La4Ir9B2(10-10) [P-3m1, No. 164]
functional: r2SCAN+rVV10
surface energy: 2.24 J m⁻²

orthorhombic GeSe
functional: r²SCAN
atomic volume: 24.8 A^3/atom
experiment: volume = 22.91 Å³/atom (diffraction)

RbMgP [P4/nmm, No. 129]
functional: r²SCAN
formation energy: -0.78 eV per atom

Ti4FeCu4CdTl [Amm2, No. 38]
functional: a learned potential, on a structure that the potential relaxed and DFT didn't
volume after relaxation with a machine-learning interatomic potential instead of DFT: 15.28 A^3/atom
energy of formation ΔEf from a machine-learned interatomic potential at the geometry optimized with that potential rather than DFT: -0.062 eV per atom
machine-learned force field energy above the hull of competing phases (MLFF-optimised geometry, not optimised by DFT): 62 meV/atom

L12 PaIr3
functional: r²SCAN
atomic volume: 16.8 A^3/atom
experiment: volume = 16.57 Å³/atom (diffraction)

SiPCl [R3m]
functional: r2SCAN+rVV10
atomic volume: 22.6 A^3/atom

DyTm3O6 [Ibca, No. 73]
functional: a fit to the RPA's screening (on r2SCAN's bands)
range-separation parameter: 1.37 Å⁻¹

Ca4AlSi3 [Imm2, No. 44]
functional: GGA-PBEsol
average energy of a set of vacancies: 1.60 eV